Computed values

BaLu2MgO5 (Cmcm) (spin-restricted) was studied in HSE, where its ΔHf equals -3.17 eV atom⁻¹.
In the lab, Bi2S3 (Pnma) shows a formation enthalpy of -143.1 kJ/mol (orthorhombic, 298 K). Within HSE06+D3, bismuth sulfide (Bi2S3) (Pnma) is found to have a ΔHf of -0.43 eV atom⁻¹.
cesium magnesium bromide (CsMgBr3) (P63/mmc) was studied in GGA-PBE, where its magnetic moment per atom equals 0.00 μB per atom.
Within GGA-PBE, AgV3O7 (C2) is found to have a highest magnetic moment on any atom of 1.19 μ_B, a μ0M of 0.16 T, a modulus of the electron spin polarization P(EF) of 100 % and a min(E_non-FM) − EFM of 22 meV per magnetic atom.
Within r²SCAN, ScCr2B4 (Immm) (no spin) is found to have a compression modulus of 255 GPa.
Measurements on Ag2HgSnSe4 (Pmn21) find a volume of 27.13 Å³/atom (diffraction). Within r2SCAN+rVV10, Ag2HgSnSe4 (I222) is found to have an atomic volume of 25.9 Å³ per atom.
Li18Ge4O17 (I-4) was studied in r²SCAN, where its atomic volume equals 9.5 Å³ per atom.
YCo2B5C (Imm2) was studied in GGA-PBE, where its magnetic moment per atom equals 0.00 μB per atom.
NiPdF4 (P-421m) was studied in r2SCAN+U, where its frequency of the highest optical mode at q = 0 neglecting LO–TO splitting equals 498 1/cm.
Within r²SCAN, Co3RhN (Pm-3m) is found to have a density ρ of 9.16 g/cm^3, an energy of cohesion of 4.82 eV atom⁻¹ and a Fermi-level density of states of 0.95 per eV per atom.
Within r²SCAN, BAsO3 (R3) is found to have a magnetic moment per atom of 0.00 μB per atom.
CaIr3B2 (P6/mmm) was studied in r²SCAN, where its density ρ equals 13.32 g/cm^3, its energy of cohesion equals 6.63 eV atom⁻¹ and its Fermi-level density of states equals 0.164 per eV per atom.
Within r²SCAN, AgSbI2F6 (P2/m) is found to have an atomic volume of 22.9 Å³ per atom.
Within r2SCAN+rVV10, Li2MnSe2 (Ibam) is found to have a calculated min. direct gap of 2.56 eV.
BeB2O4 (P-42m) was studied in r²SCAN, where its density ρ equals 3.32 g/cm^3 and its energy of cohesion equals 6.49 eV atom⁻¹.
In2AlIrS6 (R3) was studied in r2SCANh, where its calculated min. direct gap equals 2.36 eV, its bandgap calculated with spin–orbit coupling (SOC) equals 2.21 eV, its density ρ equals 5.51 g/cm^3 and its E_compound − E_competing phases equals 45 meV atom⁻¹.
CaCoC (P42/mmc) (spin-restricted) was studied in r²SCAN, where its ΔHf equals 0.20 eV atom⁻¹.
CaRh2In (Fm-3m) was studied in r²SCAN, where its magnetic moment per atom equals 0.00 μB per atom.
Within r2SCAN+rVV10, PtAu2Br6 (C2/m) is found to have a magnetic moment per atom of 0.00 μB per atom.
AlCrO3 (R3c) was studied in r2SCAN+U, where its ΔHf equals -2.87 eV atom⁻¹.
Within r²SCAN, Tc4AlSi3 (I4/mmm) is found to have a magnetic moment per atom of 0.00 μB per atom.
CoSnO3 (R3c) was studied in r²SCAN, where its density ρ equals 6.69 g/cm^3, its E_compound − E_competing phases equals 66 meV atom⁻¹ and its energy of cohesion equals 4.83 eV atom⁻¹.
Within r²SCAN, LiMgNbRu (F-43m) is found to have a density ρ of 6.08 g/cm^3, an energy of cohesion of 4.02 eV atom⁻¹ and a Fermi-level density of states of 0.763 per eV per atom.
La2TcO5 (C2/c) was studied in r²SCAN, where its highest magnetic moment on any atom equals 1.70 μ_B, its μ0M equals 0.00 T and its min(E_non-FM) − EFM equals -32 meV per magnetic atom.
Within HSE06 with spin-orbit coupling, MgCd2S3 (P-3m1) is found to have a ΔEg (smallest vertical gap minus band gap, HSE06 with SOC) of 0.62 eV and an Eg(HSE06) − Eg(HSE06+SOC) of 0.02 eV.
Within r2SCAN+rVV10, Bi2PtO4 (C2/c) is found to have a ΔHf of -1.06 eV atom⁻¹.
Cs2PtBr2Cl4 (I4/mmm) was studied in GGA-PBE, where its atomic volume equals 34.5 Å³ per atom.
Mg2Ni3O5 (C2/m) was studied in r²SCAN, where its elastic shear modulus equals 115 GPa and its Young modulus equals 289 GPa.
ScCrVO7 (P1) was studied in r2SCAN+U, where its magnetic moment per atom equals 0.00 μB per atom.
Sr4SeS3 (C2/m) was studied in r2SCAN+rVV10, where its magnetic moment per atom equals 0.00 μB per atom.
BaMg2Pb2 (P4/nmm) was studied in GGA-PBE, where its magnetic moment per atom equals 0.00 μB per atom.
Within GGA-PBE, Hf5Ni8Ga3 (Pm-3m) is found to have a compression modulus of 150 GPa.